DFT results

Q: What does optB88-vdW give for Ti2Si3C5 (Cm) (remark: doubtful: it includes the strain energy of another functional's geometry)?
A: The formation enthalpy is -0.19 eV atom⁻¹.

Q: What does PBEsol give for Lu on a lattice site (LuNb) in Nb (1 in 32)?
A: The density of states N(E) averaged over approximately EF ± 0.4 eV is 1.418 states/eV per atom.

Task: estimate the PBEsol result for a (11-20)-cut slab of SrHgO2 (about 12 Å thick, with Cd for the outermost Hg).
Answer: ionization potential (IP) 4.49 eV

Q: What does HSE06 give for the (101) surface plane of Sc2BiO2 (I4/mmm) (3.5 Å film)?
A: The computed E_gap is 0.00 eV.

Q: What does rev-vdW-DF2 give for the (100) surface plane of Ba2TaS2Se2 (I4/mmm) (11.9 Å film)?
A: The electron work function is 3.56 eV.

Task: estimate the HSE06 result for As substituting for N (AsN) in Y2CN2O2 (P-3m1) (1 in 18).
Answer: computed widest band gap in the vicinity of the Fermi level 4.596 eV and computed HOMO-LUMO gap 4.596 eV

Task: estimate the PBEsol result for the (110) surface plane of ScAuAg (P4/mmm) (7.4 Å film).
Answer: density of states N(E) averaged over approximately EF ± 0.2 eV 0.694 states/eV per atom

Task: estimate the HSE06 result for a neutral Ga vacancy in In5Ga2P2As5 (Imm2) (28-atom cell).
Answer: computed widest band gap in the vicinity of the Fermi level 0.281 eV and computed HOMO-LUMO gap 0.000 eV

Q: What does AM05 give for SrCaPd2Ga4Si2 (C2) (remark: doubtful: it includes the strain energy of another functional's geometry)?
A: The formation enthalpy is -0.59 eV atom⁻¹.

Q: What does HSE06+D3(BJ) give for a freestanding sheet of GeAs2 (Pbam) (1 layer)?
A: The computed direct band gap is 1.849 eV and the hole effective mass mh* harmonically averaged over directions is 0.569 m_e.
In the lab, bulk GeAs2 (Pbam) shows a band gap of 1.06 eV.

Task: estimate the PBEsol result for RbMgSbBr6 (P312).
Answer: formation enthalpy -1.32 eV atom⁻¹

Task: estimate the r2SCAN result for the (10-10) surface plane of Mg5Bi (R32) (6.4 Å film).
Answer: average nearest-neighbour interatomic distance 3.023 Å, separation of the film's two opposite outermost atomic planes 5.261 Å and smallest interatomic separation 2.970 Å